Computed values

When MgFeO2 (magnesium iron oxide) in P4/mmm, No. 123 is calculated with PET-OMat-S (machine-learned potential), the volume is 11.2 Å³ per atom.
We ran PET-OMat-S (machine-learned potential) on ordered InTe0.5Se0.25S0.25 in Cm, No. 8 (under biaxial strain of -0.75% in the (100) plane) and found that its volume is 30.9 Å³ per atom.
We ran MACE-MPA-0 (machine-learned potential) on sodium bismuth sulfide in I41/amd, No. 141 and found that its volume is 24.0 Å³ per atom.
When silicon diselenide in I-42d, No. 122 is calculated with PBE, the volume is 27.5 Å³ per atom. In experiments on SiSe2 (Ibam), the volume is 28.25 Å³/atom (diffraction).
We ran PET-MAD-S 1.6+D3(BJ) (machine-learned potential) on AlCuSSe in Cc, No. 9 and found that its volume is 19.6 Å³ per atom.
We ran GFN1-xTB (tight binding) on iridium (at a pressure of 12 GPa) and found that its volume is 14.5 Å³ per atom. When Ir (Fm-3m) at ambient pressure is measured, the volume is 14.15 Å³/atom (diffraction).
When CaMgF4 in Cmmm (+1.2% uniaxial strain along [100]) is calculated with PBE, the volume is 13.9 Å³ per atom.
We ran PBEsol on intermetallic CoAg3Cu2Sn6 in P-3m1, No. 164 (+2% axial strain in the [11-20] direction) and found that its volume is 20.0 Å³ per atom.